ordered Ti0.5Zr0.5O2 in I-4m2, No. 119, in the HfZrO4 lattice by GGA-PBE (remark: without LO-TO splitting) => ω_max(Γ) 545 cm-1 [experiment: unstrained Ti0.5Zr0.5O2 (alloy, Pbcn): highest zone-centre phonon 799 cm⁻¹ (Raman spectroscopy)]
CaGeP2 in P3m1, No. 156 by PET-OMat-S (machine-learned potential) (remark: without LO-TO splitting) => ω_max(Γ) 406 cm-1
ordered GaSe0.5S0.5, 2D form, biaxially strained in plane by -1% by PET-OMAD-S (machine-learned potential) => strain energy per atom 1.762 meV/atom, mean in-plane stress (σ_xx + σ_yy)/2 (negative in compression) -1.000 N/m
rock-salt CsCl in Fm-3m, +2% uniaxial strain along [110] by GW (G0W0@PBE) => calculated lowest direct bandgap 7.585 eV [experiment: unstrained CsCl (Pm-3m): band gap 8.2 eV]
ordered In0.75Al0.25P in P-43m, No. 215, biaxially strained by +2.4% in the (001) plane by r²SCAN+D3(BJ)-ATM => low-frequency dielectric constant 11.9
molybdenum diphosphide in C2/m, No. 12, -1% [010] uniaxial strain by GGA-PBEsol => cell volume per atom 14.2 Å³/atom
KTiSSe in Pmm2 by SevenNet-0 (machine-learned potential) => formation enthalpy -1.18 eV/atom
ordered Sb2Se1.5Te1.5 in P-1, No. 2, biaxially strained by +2% in the (001) plane by PET-OMat-S+D3(BJ) (machine-learned potential) => cell volume per atom 29.3 Å³/atom
cubic perovskite lead hafnate, Pmmm initial structure by r²SCAN => calculated lowest direct bandgap 2.915 eV [experiment: PbHfO3 (perovskite, Pbam): band gap 3.4 eV (optical measurement)]
cubic pyrochlore calcium pyrotantalate by GGA-PBEsol => cell volume per atom 12.8 Å³/atom [experiment: volume 12.67 Å³/atom (diffraction)]
Ag5CuSn2 in Pm, No. 6, +2% [010] uniaxial strain by r²SCAN => cell volume per atom 18.2 Å³/atom
BSb, sheet, +3.6% biaxial strain in its plane by revPBE => electron affinity χ 3.97 eV
NNbSiV in R3m, No. 160, at 1.5 GPa by GGA-PBE => density of states within about 0.2 eV of the Fermi energy 0.904 states/eV per atom, mean magnitude of the group velocity on the Fermi surface 3.090 10⁵ m/s
C3Si5 in R3m by GGA-PBEsol => formation enthalpy 0.19 eV/atom
CoNi4Si10 in Immm, -1.2% biaxial strain in the (001) plane by GGA-PBEsol => cell volume per atom 12.7 Å³/atom
SnSiO4 in Cmmm, -2% biaxial strain in the (001) plane by GW (G0W0@PBEsol) => calculated bandgap energy 4.57 eV
CdPbSe2 in R-3m, No. 166, biaxially strained by +3% in the (0001) plane by GGA-PBEsol => cell volume per atom 25.9 Å³/atom
L10 CoPt by GGA-PBEsol => minimum optical phonon frequency ω_min at the Γ point (imaginary modes negative) 162.7 cm-1
InN4Sc2Y in R3m, No. 160 by r²SCAN (remark: without LO-TO splitting) => ω_max(Γ) 624 cm-1
CCa3S in Pm-3m, No. 221 by rSCAN => cell volume per atom 23.4 Å³/atom
HfTi4Se10 in P-3m1, -3.6% biaxial strain in the (0001) plane by r²SCAN => density of states within about 0.4 eV of the Fermi energy 0.264 states/eV per atom
AuGaSSe, 2D form by GGA-PBEsol => average distance from each atom to its closest neighbor 2.407 Å, vertical height h between the lowest and highest atoms 4.047 Å, lattice parameter a 3.926 Å, average distance from the Au site to its 4 nearest neighbors 2.355 Å
nickel selenide in P6_3mc, No. 186 by GGA-PBEsol => cell volume per atom 17.9 Å³/atom [experiment: NiSe (P63/mmc): volume 15.51 Å³/atom (diffraction)]
AlGa3Li4O8 in P1, No. 1, (001) biaxial strain, ε_∥ = +2.4%, ε_⊥ = 0 by r²SCAN => strain energy per atom 7.586 meV/atom, average in-plane stress (tensile positive) 5.104 GPa